Ga6InAlN8 (P-42m), +1% biaxial strain in the (001) plane / HSE06@PBE / calculated min. direct gap 2.733 eV
MgTe (Fm-3m), +1.5% biaxial strain in the (001) plane / GGA-PBE / calculated min. direct gap 2.139 eV; vs experimental value: unstrained MgTe (F-43m): band gap = 3.6 eV
CuPt-ordered Ga2PAs (R3m), +1.5% uniaxial strain along [11-20], other dimensions held / WC / calculated min. direct gap 0.481 eV; vs experimental value: GaP0.5As0.5 (alloy, F-43m): smallest direct gap = 2.04 eV (polycrystal, 1e+17 carriers per cm³, 300 K, electroreflectance)
GeSc2Se2Te2 (I-4m2) / r²SCAN / calculated min. direct gap 0.829 eV
ScGaN2 (P3m1) / GW (G₀W₀@PBE) / calculated min. direct gap 3.206 eV
B4NP2As (Amm2), at 12 GPa / GFN1-xTB (tight binding) / calculated min. direct gap 0.921 eV
Ru4GeSi3 (R3), +1.5% uniaxial strain along [0001], other dimensions held / GW (G₀W₀@PBE) (remark: doubtful: the step to a band edge, which was taken from another method's bands, may not hold here) / calculated min. direct gap 0.361 eV
CsCdBr3 (P63/mmc), +1% uniaxial strain along [0001], other dimensions held / GGA-PBEsol / calculated min. direct gap 2.813 eV; vs experimental value: unstrained CsCdBr3 (P63/mmc): optical gap = 4.1 eV (experimental value quoted from earlier work)
ScAlZrO5 (Amm2), at 6 GPa / HSE / calculated min. direct gap 6.051 eV
GaAlBP3 (P3m1) / HSE06@PBE / calculated min. direct gap 1.491 eV
ScPb2TaO6 (Pmm2) / HSE03 / calculated min. direct gap 3.528 eV
Mg3Sb2 (trimagnesium diantimonide) (Pn-3m) / GW (G₀W₀@PBE) / calculated min. direct gap 1.010 eV
InAlN2 (R-3m), on the lattice of ScAlN2 / GW (G₀W₀@PBE) / calculated min. direct gap 3.582 eV; vs experimental value: Al0.5In0.5N (alloy, wurtzite, P63mc): optical gap = 2.56 eV (film, sputtered on sapphire, degenerate n-type 10^20-10^21 cm-3, Burstein-Moss shifted)
Cs4ClBr3 (Cmmm) / HSE06@PBE / calculated min. direct gap 5.463 eV
PbTi2SnO6 (P4/mmm), at 3 GPa / HSE / calculated min. direct gap 2.289 eV
HfNF (F-43m) / GW (G₀W₀@PBE) / calculated min. direct gap 5.373 eV
In2AlP3 (P3m1), +2% biaxial strain in the (11-20) plane, other dimensions held / HSE06@PBE / calculated min. direct gap 1.416 eV
PbSnS2 (C2/m) / HSE (remark: doubtful: the step to a band edge, which was taken from another method's bands, may not hold here) / calculated min. direct gap 0.166 eV
W2MoSi6 (C222) / r2SCANh / calculated min. direct gap 1.078 eV
Li2TaNbO6 (R3), +2% biaxial strain in the (0001) plane, other dimensions held / GGA-PBEsol / calculated min. direct gap 3.434 eV
ZnGa2Se4 (I-4), on the lattice of CdGa2Se4 / HSE06@PBE / calculated min. direct gap 2.019 eV; vs experimental value: unstrained ZnGa2Se4 (defect chalcopyrite, I-4): band gap = 2.2 eV (298 K, approximate)
anatase-type zirconium(IV) oxide (I41/amd), +1% biaxial strain in the (001) plane / GW (G₀W₀@PBE) / calculated min. direct gap 5.768 eV; vs experimental value: unstrained ZrO2 (monoclinic, P21/c): smallest direct gap = 5.3 eV (electron energy loss spectroscopy)
ScYAl2N4 (P4/mmm) / r²SCAN / calculated min. direct gap 0.840 eV
B6P (R-3m) / GGA-PBEsol / calculated min. direct gap 2.416 eV